Simulation summary

Formula & Symmetry & Case & Method & Remark & Result & measured \\
\hline
WMoN & C2/m & - & LDA & doubtful: it includes the strain energy of another functional's geometry & enthalpy of formation -0.59 eV/atom & - \\
TiRe & Pm-3m & - & r2SCAN+SOC & - & atomic volume 15.0 Å3/atom & volume 14.95 Å³/atom (diffraction) \\
CuAlTe2 & Pm & at 0.5 GPa & r2SCAN+D3(BJ) & without LO-TO splitting & top zone-centre optical mode 355 cm-1 & - \\
Zr2VN & Immm & - & HISS & - & electronic density of states near the Fermi level (within about 0.2 eV) 0.700 states/eV per atom; Fermi-surface average of vF 3.221 10⁵ m/s & - \\
Mg6S2Te3Se & Cm & - & r²SCAN & - & direction-averaged hole mass mh (harmonic mean) 0.521 m_0; Hill shear modulus 16.13 GPa; E_VRH 43.16 GPa; ν_VRH 0.338; vL (polycrystal) 4.497 km/s & - \\
Ca2AuP & Fm-3m & - & HSE06 & - & theoretical smallest direct gap 0.638 eV & - \\
FeCo2Mg4 & I4/mmm & - & MACE-MPA-0 (machine-learned potential) & - & C44 50.71 GPa; ν_VRH 0.303; vL (polycrystal) 5.242 km/s; transverse elastic wave velocity in the polycrystal 2.785 km/s; elastic Debye temperature θD 363.4 K & - \\
wolframite-type ScTaO4 & P2/c & +1% uniaxial strain along [100] & TASK & - & theoretical smallest direct gap 5.185 eV & - \\
SrFe2S4 & I4/m & - & PBEsol & - & frequency of the lowest Γ-point optical mode (negative values denote imaginary frequencies) -32.36 cm-1 & - \\
BiAsSeTe2 & P2/m & - & r2SCAN+D3(BJ) & - & crystal density 6.840 g/cm^3; average nearest-neighbor distance 2.842 angstrom; unit-cell edge length a 7.241 angstrom; b lattice parameter 4.126 angstrom; c-axis length 10.34 angstrom; conventional unit cell angle β 103.7 ° & - \\
ordered GaP0.375As0.5Sb0.125 & Pm & - & r²SCAN & - & direction-averaged hole mass mh (harmonic mean) 0.172 m_0 & - \\
YPdAl2 & Cmcm & - & r2SCAN+SOC & - & electronic density of states near the Fermi level (within about 0.2 eV) 0.418 states/eV per atom & - \\
SrRh2P2 & P3221 & - & r2SCAN+rVV10 & - & atomic volume 18.3 Å3/atom & - \\
Cu3Sc3SeS5 & P31m & with the lattice vectors of Cu3Al3SeS5 & HSE06 & - & theoretical energy gap 1.00 eV & - \\
ZnTiO3 & Cmc21 & - & r²SCAN & doubtful & electron effective mass m* 2.23 m_0 & - \\
Y4Au3Li & P4/mmm & biaxial ε∥ = -2.4%, (001) plane & r²SCAN & - & frequency of the lowest Γ-point optical mode (negative values denote imaginary frequencies) 39.35 cm-1 & - \\
Nb2Pd3Pt3 & C222 & - & r²SCAN & - & atomic volume 15.5 Å3/atom & - \\
NiCN2 & R-3m & - & PET-OMat-S (machine-learned potential) & - & Hill shear modulus 50.09 GPa; E_VRH 134.5 GPa; C11 185.8 GPa; C12 74.56 GPa; C13 112.0 GPa; C33 441.9 GPa & - \\
SrZnInGe2 & Imm2 & - & PBEsol & - & enthalpy of formation -0.31 eV/atom & - \\
KHCl2 & R-3m & - & r²SCAN & - & static k value 9.3 & - \\
Al3BN2P2 & P3m1 & - & HISS & - & frequency of the lowest Γ-point optical mode (negative values denote imaginary frequencies) 101.9 cm-1 & - \\
CN & Pnnm & under uniaxial strain of -0.5% in the [010] direction & B3LYP & - & theoretical smallest direct gap 6.543 eV; strain energy per atom 0.237 meV/atom; uniaxial stress (+ tensile, − compressive) -2.458 GPa & - \\
MgLaPd2Ge & I-4m2 & - & rev-vdW-DF2 & - & enthalpy of formation -0.67 eV/atom & - \\
Ba2Pt3 & R-3m & - & BEEF-vdW & - & electronic density of states near the Fermi level (within about 0.2 eV) 0.458 states/eV per atom & - \\
CaMgPCl & R-3m & - & DD-r2SCANH+SOC & - & theoretical energy gap 3.61 eV & - \\
TaVAu6 & Cmmm & - & r²SCAN & - & crystal density 17.13 g/cm^3; average nearest-neighbor distance 2.858 angstrom; unit-cell edge length a 5.938 angstrom; b lattice parameter 7.778 angstrom; c-axis length 5.933 angstrom; mean bond length between the Au site and its 12 nearest neighbours 2.897 angstrom & - \\
A15 V3Ir & Pm-3n & - & r2SCAN+SOC & - & atomic volume 13.4 Å3/atom & volume 13.70 Å³/atom (diffraction) \\
Nb5In & P4/mmm & biaxial ε∥ = +3.6%, (001) plane & AM05 & - & atomic volume 18.7 Å3/atom & - \\
Hf4GaC2Se & P-6m2 & - & PBEsol & - & atomic volume 15.7 Å3/atom & - \\
ordered Mg0.25Cd0.25Zn0.5Se & I-42m & - & PET-MAD-S 1.6+D3(BJ) (machine-learned potential) & - & C44 29.70 GPa; ν_VRH 0.328; vL (polycrystal) 4.156 km/s; transverse elastic wave velocity in the polycrystal 2.100 km/s; elastic Debye temperature θD 241.1 K & - \\
ZnRu2B2 & P4/mbm & - & AM05 & - & electronic density of states near the Fermi level (within about 0.2 eV) 0.371 states/eV per atom & - \\
rocksaline MgMoN2 & - & under uniaxial strain of +1.6% in the [11-20] direction & PBEsol & - & atomic volume 9.6 Å3/atom & unstrained MgMoN2 (P63/mmc): volume 9.68 Å³/atom (298 K, diffraction) \\